DFT results

- indium phosphide, biaxially strained by -1% in the (001) plane: GFN1-xTB (tight binding) volume 26.5 Å³ per atom [measured: unstrained InP (F-43m): volume 25.27 Å³/atom (diffraction)]